Computed values

With MS-B86bl, we obtain for an As atom occupying a S lattice site (AsS) in 2H-NbS2 in P63/mmc, #194 (1 out of 16) (remark: doubtful: the cells may differ in a second way, such as a distortion that only some of them made, so their differences needn't come from the stated change) an electronic DOS in a window of about ±0.4 eV centered on the Fermi energy of 0.592 states/eV per atom. Calculations on a Cs atom occupying a Ba lattice site (CsBa) in Ba2HfMoO6 (barium hafnium molybdenum oxide) in Fm-3m, #225 (1 out of 8) with hybrid DFT (HSE06) yield a total spin moment ms of the cell of 7 μ_B and a maximum local spin moment of 1.431 μ_B. Calculations on Co4CuAl5 intermetallic in P4/mmm, #123 with DFT-PBEsol (remark: without LO-TO splitting) yield a top zone-centre optical mode of 412 cm^-1. With hybrid DFT (HSE06), we obtain for MgCdRh8Zn4Ge2 in I4/mmm, #139 a formation energy per atom of -0.7 eV per atom. Calculations on Y2AuZn in Fm-3m with DFT (r2SCAN) (remark: doubtful) yield an average vF of 4.895 10⁵ m/s. Calculations on a Si atom occupying a Ge lattice site (SiGe) in double perovskite MgLa2GeO6 (1 out of 4) with r²SCAN+D3(BJ)-ATM yield a substitutional energy of -3.2 eV. Measurements on undoped KLaGeS4 (P21) find a band gap of 3.34 eV. Calculations on a neutral vacancy on the Ge sublattice (VGe) in KLaGeS4 in P21, #4 (28-atom host supercell) with PBEsol+D3(BJ) yield a calculated maximum bandgap in the neighbourhood of the Fermi energy of 1.543 eV and a calculated gap between the highest occupied and lowest unoccupied levels of 1.543 eV. Calculations on a neutral Pd vacancy (site 4 of 5) in TiPd14Sn in P4/mmm (32-atom cell) with DFT (r2SCAN) yield an electronic DOS in a window of about ±0.4 eV centered on the Fermi energy of 0.902 states/eV per atom. Calculations on a N atom occupying a S lattice site (NS) (next to 2 Mo and 1 W) in a sheet of WMoS2Se2 (1 out of 12) with vdW-DF-cx (remark: doubtful) yield an ionization energy of 5.1 eV. Calculations on Pd3Ge in I4/mcm with MS0 yield an electronic DOS in a window of about ±0.4 eV centered on the Fermi energy of 0.339 states/eV per atom. With DFT (LDA), we obtain for a (11-20) slab of CaSn2 intermetallic in R-3m, #166 (film 6.6 angstroms in thickness) a workfunction of 3.6 eV. With DFT (r2SCAN), we obtain for L12 VCo3(311) surface (film 6.3 angstroms in thickness) (remark: doubtful) a workfunction of 4.3 eV. With hybrid DFT (HSE06), we obtain for MgAg2SiTe2S2 in C2 a calculated VBM–CBM gap of 2.0 eV. Calculations on the (100) surface of Ru2Ir3Co2 in C2/m (8.7 Å film) with DFT-PBEsol yield a net spin moment of 0.4 μB per atom. Calculations on Mg5STe4(100) surface in I-4m2, #119 (film 9.0 angstroms in thickness) with DFT-PBEsol (remark: doubtful: the cells may differ in a second way, such as a distortion that only some of them made, so their differences needn't come from the stated change) yield an E_surf of 0.4 J/m². With DFT (r2SCAN), we obtain for Ti3GaC (titanium gallium carbide) in Cmmm, #65 an electronic DOS in a window of about ±0.4 eV centered on the Fermi energy of 0.631 states/eV per atom. With SCAN+rVV10, we obtain for a neutral vacancy on the Zn sublattice (VZn) in Mg7Zn intermetallic in P-6m2, #187 (Zn-rich case, periodic cell with 48 atoms) (remark: doubtful: it includes the strain energy of another functional's geometry) a formation energy E_f of 1.1 eV. With hybrid DFT (HSE06), we obtain for a (11-20) slab of Rb2NaIrBr6 (rubidium sodium iridium bromide) in P-3m1, #164 (film 11.0 angstroms in thickness) an average nearest-neighbour interatomic distance of 2.723 Å, a geometric slab thickness excluding atomic radii of 10.90 Å and a minimum nearest-neighbour distance of 2.492 Å. Calculations on a neutral vacancy on the Co sublattice (VCo) (site 3 of 4) in Zr3Co8Ni intermetallic in Cm, #8 (36-atom host supercell) with DFT (r2SCAN) yield an average outward relaxation of the first-neighbor shell around the defect of -0.015 Å and a displacement d_max of the most displaced host atom of 0.095 Å. In experiments on CuBS2 (I-42d), the optical gap is 3.61 eV (at an unstated temperature, by diffuse reflectance, on a powder). With hybrid DFT (HSE06), we obtain for chalcopyrite CuBS2 a calculated VBM–CBM gap of 2.8 eV. With r²SCAN+SOC, we obtain for a neutral Pd vacancy in Ba2YPdO6 in Fm-3m (40-atom cell, from the pure elements) a formation energy E_f of 9.8 eV. Calculations on Ba2TaO4 (barium tantalum oxide) in I4/mmm, #139 with DFT (r2SCAN) yield a formation energy per atom of -3.0 eV per atom. Calculations on a neutral S vacancy (site 2 of 2) in TaS2H in R3m (28-atom cell) with r²SCAN+D3(BJ) yield an average outward relaxation of the first-neighbor shell around the defect of -0.141 Å and a displacement d_max of the most displaced host atom of 0.351 Å. With rev-vdW-DF2, we obtain for a neutral Ga interstitial in La2PtZn3Ga4 in P-4m2 (30-atom cell, from the pure elements) (remark: doubtful: it includes the strain energy of another functional's geometry) a formation energy E_f of 1.8 eV. Experimentally, undoped ScCuO2 (3-layer polytype, R-3m) has an optical gap of 3.88 eV (powder, UV-vis absorption spectra). Calculations on a Bi atom occupying a Cu lattice site (BiCu) in delafossite ScCuO2 in R-3m, #166 (1 out of 7) with BEEF-vdW yield a calculated maximum bandgap in the neighbourhood of the Fermi energy of 0.823 eV and a calculated gap between the highest occupied and lowest unoccupied levels of 0.143 eV. Calculations on a (11-20) slab of CoPd intermetallic in P-6m2, #187 (film 5.3 angstroms in thickness) with DFT-PBEsol yield a net spin moment of 1.1 μB per atom. Calculations on a neutral vacancy on the Fe sublattice (VFe) in MgFePO5 in P1, #1 (32 atoms per supercell, pure elements as reference) with DFT (r2SCAN) (remark: doubtful) yield a formation energy E_f of 5.6 eV. With hybrid DFT (HSE06), we obtain for Pt2Pd7 intermetallic in P-31m, #162 an electronic DOS in a window of about ±0.2 eV centered on the Fermi energy of 1.355 states/eV per atom. With HISS, we obtain for a Mo atom occupying a W lattice site (MoW) (15-fold site) in W3FeB3 (tungsten iron boride) in Cmcm, #63 (1 out of 18) an electronic DOS in a window of about ±0.4 eV centered on the Fermi energy of 0.349 states/eV per atom. Calculations on a Nb atom occupying a Mo lattice site (NbMo) (next to 8 Mo and 4 Ni) in Mo6PtNi intermetallic in P4/mmm, #123 (1 out of 24) with DFT (r2SCAN) yield an a-axis lattice constant of 3.916 Å, a lattice parameter c of 7.782 Å, an average distance from the dopant site to its 12 nearest neighbors of 2.773 Å and an atomic volume change ΔΩ/Ω0 of 0.544 %. With PBEsol+U, we obtain for an O atom occupying a N lattice site (ON) (site 2 of 3) in Ti7C2N5 in R-3m, #166 (x_O = 20%) an electronic DOS in a window of about ±0.4 eV centered on the Fermi energy of 0.418 states/eV per atom. With DFT-PBEsol, we obtain for Hf2GaN (hafnium gallium nitride) in R-3m, #166 an electronic DOS in a window of about ±0.4 eV centered on the Fermi energy of 0.337 states/eV per atom.